DFT results

ScRhCu₂ (P4, no. 75) by DFT-r2SCAN → net spin moment 0.00 Bohr magnetons per atom
Sr₂ThSe₄ (P2₁/c, no. 14) by DFT-r2SCAN → net spin moment 0.00 Bohr magnetons per atom
MnAs (P6₃/mmc, no. 194) by DFT-r2SCAN → volume 17.9 Å³/atom; vs measured: MnAs (Pnma): volume 16.73 Å³/atom (diffraction)
Ho₃Ta₅Os₈ (Pm3̄m, no. 221) by DFT-r2SCAN → volume 16.9 Å³/atom